First-principles data

NaMnAs in P4/nmm; HSE06; calculated smallest direct gap 1.87 eV
SrCa3Pb2 in Pn-3m, no. 224; HSE06; calculated smallest direct gap 0.96 eV
SbO2 in Pna21; r²SCAN; calculated smallest direct gap 2.64 eV; vs experiment: band gap = 3.26 eV (powder, UV-vis absorption at room temperature)
defect chalcopyrite cadmium indium telluride; r²SCAN; calculated smallest direct gap 1.35 eV; vs experiment: smallest direct gap = 1.25 eV (293 K, unpolarized, optical absorption)
langasite-type Ba3Zn3(TeO6)(PO4)2; HSE06; calculated smallest direct gap 5.12 eV; calculated Eg (with SOC) 5.05 eV; density 5.09 g/cm^3; formation energy with respect to competing phases -22 meV atom⁻¹
KBa2InO4 in I-42m, no. 121; r2SCANh; calculated smallest direct gap 4.07 eV; density 5.69 g/cm^3
NaCaBi in P-62m; HSE06; calculated smallest direct gap 0.74 eV
KTlF4 in P-6, no. 174; HSE06; calculated smallest direct gap 3.93 eV
Sr2BN2Br in R-3m; HSE06; calculated smallest direct gap 4.02 eV; density 3.73 g/cm^3; formation energy with respect to competing phases -52 meV atom⁻¹; vs experiment: Sr2BN2Br (trigonal): density = 3.77 g/cm³ (X-ray density)
AgBI4 in I222, no. 23; HSE06; calculated smallest direct gap 3.26 eV
lutetium oxyfluoride in P4/nmm, no. 129; GGA-PBE; calculated smallest direct gap 4.73 eV
antimony trifluoride in Ama2, no. 40; HSE06; calculated smallest direct gap 6.35 eV
LuBiF6 in P-6m2, no. 187; HSE06; calculated smallest direct gap 7.15 eV; density 8.53 g/cm^3; formation energy with respect to competing phases 104 meV atom⁻¹
NiPtF6 in R-3, no. 148; r²SCAN; calculated smallest direct gap 2.25 eV
Sr3Tm4O9 in R3, no. 146; HSE06 (remark: 4f levels left out); calculated smallest direct gap 5.21 eV
alpha-lithium amide in I-4, no. 82; HSE06; calculated smallest direct gap 5.07 eV
disodium cyanamide in C2/m, no. 12; HSE06; calculated smallest direct gap 4.71 eV
Cs2TaOF5 in I4mm; HSE06; calculated smallest direct gap 6.91 eV
Na2AgBr3 in P4/nmm, no. 129; HSE06; calculated smallest direct gap 4.32 eV
Pb2Al3I13 in R32; GGA-PBE; calculated smallest direct gap 2.89 eV
RbCuBr4 in P21/c; HSE06; calculated smallest direct gap 1.42 eV
Ba2LaBiO6 in C2/m; HSE06; calculated smallest direct gap 3.70 eV; vs experiment: band gap = 1.6 eV (optical absorption)
YAg2BiSe4 in Cmm2; HSE06; calculated smallest direct gap 1.67 eV
calcium silicon nitride in Pna2_1, no. 33; HSE06; calculated smallest direct gap 4.83 eV; density 3.22 g/cm^3; vs experiment: CaSiN2 (orthorhombic, Pbca): optical gap = 4.16 eV (approximate value, diffuse reflection spectrum)